formula, space group, case, functional, remark, computed minimum direct band gap [eV], measured
magnesium diiodide, P63/mmc, -, GGA-PBEsol, -, 1.597, -
HfPN3, Amm2, -, GW (G0W0 from PBEsol), -, 2.019, -
Ag5Ti2F13, C2/m, (001) in-plane biaxial strain of +0.5%, HSE, -, 3.602, -
Ba2LaNbO6, C2/m, (100) in-plane biaxial strain of -2%, HSE06@PBE, -, 5.174, -
ScCuSTe, Pmm2, -, HSE, -, 0.431, -
Pb7S4Se3, R-3m, -3% uniaxial strain along [11-20], HSE03, -, 0.527, -
zinc-blende AlP, F-43m, -1% biaxial strain in the (001) plane, PBE+D3, -, 3.312, "unstrained AlP (zincblende, F-43m): smallest direct gap = 3.63 eV (at zone centre, extrapolated to 0 K)"
pyrite-type RuS2, Pa-3, +0.75% biaxial strain in the (001) plane, HSE06@PBE, -, 2.124, unstrained RuS2 (Pa-3): smallest direct gap = 1.85 eV
LiCuS, P63/mmc, -, GW (G0W0 from PBE), -, 1.299, -
ordered ZnS0.6Se0.4, R3m, -, PBE+D3(BJ), -, 1.378, -
GeCSi2O8, P3, at 15 GPa, HSE06@PBE, -, 6.664, -
In2Al3BN6, P3m1, -, GGA-PBE, -, 0.289, -
ordered Sc0.5In0.5N, P4/mmm, [001] axis strained uniaxially by +1%, HSE03, -, 1.889, -
ordered Al0.5In0.5Sb, P-4m2, [001] axis strained uniaxially by -0.75%, HSE06@PBE, -, 1.376, -
4H-GaN, P63mc, started as P63mc, GW (G0W0 from PBE), -, 2.042, "GaN (hexagonal, P63mc): band gap = 3.44 eV (298 K)"
In2GaAlS6, P-6m2, at 4 GPa, GW (G0W0 from PBE), -, 1.652, -
HgSnCl4, -, sheet, GGA-PBEsol, -, 2.135, -
W2MoO9, Cmmm, under 5 GPa pressure, PBE0@PBE, -, 3.219, -
Sn3GeSi2N8, Pm, "(100)-plane biaxial strain: +2%, cell clamped out of plane", HSE06@PBE, -, 2.062, -
ZrSn3S8, -, "nanosheet, ε_biax = +1.2% in plane", rSCAN, -, 1.463, -
ScInSiGeO7, P1, (001) in-plane biaxial strain of +2.4%, r²SCANh, -, 4.750, -
ordered Mg0.4Zn0.6O, Imm2, (010) in-plane biaxial strain of +3.6%, mBJ, -, 3.112, "Mg0.4Zn0.6O (alloy, wurtzite, P63mc): optical gap = 4.35 eV (film, 298 K, direct-gap plot, excitonic edge, barrier layer, optical transmittance)"
Ga5AlN6, P3m1, [11-20] axis strained uniaxially by +1%, PBE0@PBE, -, 4.079, -
TaNbO5, Pm, at 4 GPa, HSE06@PBE, -, 4.853, -
MgZn2S3, Pmn21, in the unit cell of MgCd2S3, HSE06@PBE, -, 2.794, -
cubic perovskite KZnF3, Pm-3m, -1.6% uniaxial strain along [001], HSE, -, 7.426, -
silicon(IV) oxide, P6222, (10-10) in-plane biaxial strain of +2%, HSE06@PBE, -, 7.555, "unstrained SiO2 (P42/mnm): optical gap = 8.75 eV (single crystal, 290 K, optical absorption threshold)"
CdZn2SeTe2, Cm, (010) in-plane biaxial strain of -1.2%, revTPSS, -, 1.043, -
tin(IV) oxide, -, nanosheet, HSE06@PBE, -, 4.897, -
rock-salt SrTe, Fm-3m, -3.6% biaxial strain in the (111) plane, r²SCAN, -, 2.561, unstrained SrTe (Fm-3m): smallest direct gap = 3.6 eV (optical spectroscopy)
CuAu-ordered Ga0.5Al0.5N, P-4m2, [001] axis strained uniaxially by -3%, HSE, -, 4.247, -
ZrMo3S8, Pmm2, (010) in-plane biaxial strain of +2.4%, GFN1-xTB (tight binding), doubtful: it relaxed to a cell whose proportions differ from the given one's by over 8%, 0.258, -